First-principles data

Formula; Space group; System; Theory; Cell volume per atom [Å3/atom]; experiment
CdHgSTe; Cm, #8; -; HSE12; 30.0; -
MgZn3S2Te2; C2, #5; -; HISS; 24.6; -
Ga2AlInN2As2; Pm; -; vdW-DF-cx; 17.6; -
Ge2InSbSe5; R3m; -; rVV10; 26.5; -
Na2SrSiO4; I-42m, #121; -; DFT-HSE06; 13.2; -
Cu2TeI5Br; P1, #1; -; r2SCAN+rVV10; 33.8; -
TmBi2O4Br; P4/mmm, #123; -; DFT-PBEsol; 16.8; volume 16.95 Å³/atom (diffraction)
MoAl4; R-3m; -; DFT-PBEsol; 15.9; -
Hg3S2Te; R3m, #160; -; PET-OMAD-S (machine-learned potential); 28.2; -
C5P4; R3c, #161; pressure: 1 GPa; r2SCAN+D3(BJ); 19.4; -
Au5InP; P4/mmm, #123; -; vdW-DF2; 21.9; -
eta-AuSn4; Ccce; -0.8% biaxial strain in the (010) plane; SevenNet-l3i5 (machine-learned potential); 26.2; unstrained AuSn4 (Aea2): volume 24.84 Å³/atom (diffraction)
InZrTe; P4/nmm, #129; -; mBEEF; 30.0; -
MgZr4InC2; P-6m2; -; PET-MAD-S 1.6 (machine-learned potential); 18.8; -
B1 magnesium oxide; -; -; DFT (LDA); 9.0; volume 9.34 Å³/atom (diffraction)
Ba2ZrHfO6; P4/mmm, #123; -; DFT-HSE06; 14.6; -
ScZr2MgN; P4/mmm, #123; biaxially strained by +0.8% in the (001) plane; rSCAN; 18.5; -
TiWVC3; P3m1; -1% biaxial strain in the (10-10) plane; PET-OMAD-S (machine-learned potential); 9.5; -
TiNb2; Cmmm, #65; -; PET-OMat-S (machine-learned potential); 17.9; -
P3S3O2; I4/mmm; -; r2SCAN+D3(BJ); 14.1; -
CsScS2; P63/mmc, #194; -; r2SCAN+D3(BJ)-ATM; 25.5; -
HfIrCu; Cmcm, #63; biaxially strained by +0.8% in the (010) plane; vdW-DF3-opt1; 15.9; -
BaLi2SiTe3Se; Cm, #8; -; vdW-DF2; 32.6; -
Ba2MgCdAu4Zn4; C2/m, #12; -; DFT-PBEsol; 21.9; -